Simulation summary

optPBE-vdW gives C6H11Cl3O2 [P2_1/c, monoclinic] (pressurized to 2 GPa) a volume of 9 Å³ per atom. As measured, C6H11Cl3O2 (P21/c) at ambient pressure has a volume of 11.32 Å³/atom (223 K, diffraction).
r2SCAN predicts that Zn8S3Se4Te [P4/mmm, tetragonal] has a ρ of 5.911 g/cm³, a mean nearest-neighbour distance of 2.534 Å, a unit-cell parameter a of 3.745 Å, a length of lattice vector c of 21.29 Å and a mean Zn-site bond distance (CN = 6) of 2.653 Å.